{"formula": "orthorhombic ordered TaAs0.5P0.5", "sg": "Imm2", "xc": "MACE-MPA-0 (machine-learned potential)", "mean atomic volume [Å³/atom]": 16.5}
{"formula": "tetragonal TaNbO4F2", "sg": "P4/mmm", "case": "m/n superlattice, m = 1, n = 1", "xc": "SevenNet-l3i5 (machine-learned potential)", "mean atomic volume [Å³/atom]": 15.7}
{"formula": "PtSeTe", "sg": "P3m1", "xc": "DFT-PBEsol", "mean atomic volume [Å³/atom]": 21.8}
{"formula": "orthorhombic SnSiGe", "sg": "Pmna", "case": "m/n superlattice, m = 2, n = 2", "xc": "SevenNet-l3i5 (machine-learned potential)", "mean atomic volume [Å³/atom]": 25.8}
{"formula": "wurtzite HgSe", "xc": "Stillinger-Weber (force field)", "mean atomic volume [Å³/atom]": 28.1, "measured": "HgSe (F-43m): volume 27.98 Å³/atom (diffraction)"}
{"formula": "Hg2TeSe", "sg": "P3m1", "case": "2 + 2 superlattice", "xc": "DFT-PBE", "mean atomic volume [Å³/atom]": 33.9}
{"formula": "monoclinic ZnSiS3", "sg": "Cc", "xc": "DFT-PBEsol", "mean atomic volume [Å³/atom]": 20.3}
{"formula": "Cr3Si-type Mo3Al", "xc": "DFT-r2SCAN", "mean atomic volume [Å³/atom]": 15.2}
{"formula": "rhombohedral BaCaNCl", "sg": "R3m", "xc": "PET-MAD-S 1.6+D3(BJ) (machine-learned potential)", "mean atomic volume [Å³/atom]": 22.6}
{"formula": "tetragonal Pb2Sn2SeSTe2", "sg": "P4/mmm", "case": "m/n superlattice, m = 2, n = 2", "xc": "PET-MAD-S 1.6 (machine-learned potential)", "mean atomic volume [Å³/atom]": 30.8}
{"formula": "rhombohedral Cd2Zn2TeSe2S", "sg": "R3m", "case": "m/n superlattice, m = 1, n = 1", "xc": "SevenNet-l3i5+D3(BJ) (machine-learned potential)", "mean atomic volume [Å³/atom]": 26.1}
{"formula": "orthorhombic scandium tantalum oxide ScTaO4", "sg": "Cmmm", "xc": "SevenNet-0 (machine-learned potential)", "mean atomic volume [Å³/atom]": 12.2}
{"formula": "monoclinic ordered CoGe0.5Si0.5", "sg": "P2_1/m", "xc": "MACE-MPA-0 (machine-learned potential)", "mean atomic volume [Å³/atom]": 12.4}
{"formula": "trigonal In2Ga2P2BiSb", "sg": "P3m1", "case": "m/n superlattice, m = 2, n = 2", "xc": "PET-MAD-S 1.6 (machine-learned potential)", "mean atomic volume [Å³/atom]": 28.0}
{"formula": "hexagonal hafnium molybdenum nitride HfMoN2", "sg": "P-6m2", "xc": "DFT-PBE", "mean atomic volume [Å³/atom]": 11.0}
{"formula": "tetragonal GaPO4", "sg": "I-4", "xc": "SevenNet-0+D3(BJ) (machine-learned potential)", "mean atomic volume [Å³/atom]": 14.8, "measured": "GaPO4 (P3121): volume 12.60 Å³/atom (173 K, diffraction)"}